CsSbN2 (Fd-3m), at 1 gigapascals
functional: PBEsol
volume: 21.8 Å³/atom

YAG (Y3Al5O12)
functional: HSE06
calculated Eg: 6.27 eV
observed: band gap = 8.0 eV

Mg4In3Cd (P4/mmm)
functional: r²SCAN
N(E) within ~0.2 eV of EF: 0.332 states/eV per atom

Ti4CrMoNi2 (P4/mmm)
functional: PBEsol
ΔEf: -0.25 eV per atom

InGaAsSb (P4/mmm)
functional: r²SCAN
volume: 23.6 Å³/atom

MgBe2Zn2S5 (R3m), R3m ordering, 40% unlike pairs
functional: r²SCAN
volume: 18.1 Å³/atom

Rb2CaMn2Te4 (C2/m)
functional: r²SCAN
volume: 35.3 Å³/atom

SrAuAs (P-6m2), under biaxial strain of +2.4% in the (0001) plane
functional: LDA (VWN)
N(E) within ~0.2 eV of EF: 0.199 states/eV per atom
average Fermi velocity: 3.692 10⁵ m/s

MnFeCd (Pnma)
functional: PBEsol
volume: 14.4 Å³/atom

Ti8SiC3 (R-3m)
functional: PBEsol
volume: 14.4 Å³/atom

Ti2TaMoNi2 (P4mm)
functional: r²SCAN
remark: without LO-TO splitting
highest Γ-point phonon frequency: 260 1/cm

Mg2Al (Cmcm)
functional: PBEsol
B0: 48 GPa